DFT results

AlGaN2 [R-3m] by LDA => volume 8.7 Å³/atom
Tl4SbBi3 [P-43m] by LDA => volume 37.6 Å³/atom
NaAlPH [P6_3mc] by MACE-MPA-0 (machine-learned potential) => volume 17.0 Å³/atom
LuNi4Sn [F-43m] by optB88-vdW => volume 14.3 Å³/atom; vs measured: volume 14.18 Å³/atom (diffraction)
YHTeSe [Pm] by vdW-DF2 => volume 29.8 Å³/atom
CaAuAs [P-6m2], +4.5% uniaxial strain along [1-100] by HSE => volume 23.3 Å³/atom
Na2Ag3Br5 [C2/m] by MACE-MPA-0 (machine-learned potential) => volume 26.1 Å³/atom
Sn4Se3S [Cm] by PET-OMat-S (machine-learned potential) => volume 34.9 Å³/atom
Cd3ZnTe4 [Pm] by Stillinger-Weber (force field) => volume 32.5 Å³/atom
Ta2B [R3m] by r²SCAN => volume 14.0 Å³/atom; vs measured: Ta2B (I4/mcm): volume 13.56 Å³/atom (diffraction)
Ga2SiSe [I-42d] by r²SCAN+D3(BJ) => volume 22.8 Å³/atom
Sr3Ag2Mg2P4 [P-3m1] by LDA => volume 22.0 Å³/atom
MgRh2In [Fm-3m] by r²SCAN => volume 15.6 Å³/atom
HfSi4C3Ge2 [Cm] by GGA-PBEsol => volume 14.4 Å³/atom
BaSrNF [R3m] by GGA-PBEsol => volume 20.2 Å³/atom
SrCa2SnO [P4/mmm] by LDA => volume 22.5 Å³/atom
CdCo2P2 [I4/mmm], -0.75% biaxial strain in the (100) plane by optB88-vdW => volume 13.6 Å³/atom
Mg3Zn3Se5Te [P3m1] by r²SCAN+rVV10 => volume 25.2 Å³/atom
Ta4GaInC2 [P-6m2] by r²SCAN+D3(BJ)-ATM+SOC => volume 14.7 Å³/atom
InAl4PAs4 [Imm2] by PBE0+SOC => volume 23.4 Å³/atom
NaAg2AlF6 [R-3] by GGA-PBEsol => volume 12.5 Å³/atom
Zr3Te2 [I4/mmm] by HSE06+D3(BJ) => volume 23.2 Å³/atom
NaLiSn2Br6 [R3] by PET-MAD-S 1.6 (machine-learned potential) => volume 32.4 Å³/atom
LuHfN [P-6m2] by SevenNet-l3i5 (machine-learned potential) => volume 16.9 Å³/atom
rutile-type RuO2, -0.75% biaxial strain in the (001) plane by HSE => volume 10.1 Å³/atom; vs measured: unstrained RuO2 (P42/mnm): volume 10.46 Å³/atom (diffraction)
InBiSe [P2_1/m] by HSE06+D3(BJ) => volume 30.5 Å³/atom
Zr2Si [I4/mcm] by MS0 => volume 19.4 Å³/atom; vs measured: volume 19.29 Å³/atom (diffraction)
Zr2VB4 [Immm], +2.4% biaxial strain in the (001) plane by optB88-vdW => volume 11.4 Å³/atom
KAlS2 [P-4m2] by r²SCAN+D3(BJ) => volume 25.6 Å³/atom
LiAlS2 [P3m1] by GGA-PBEsol => volume 17.0 Å³/atom
GaAl2BSb4 [Pm] by LDA => volume 25.2 Å³/atom
L10 FePt, at 12 GPa by SCAN => volume 12.9 Å³/atom; vs measured: FePt (P4/mmm) at ambient pressure: volume 13.80 Å³/atom (diffraction)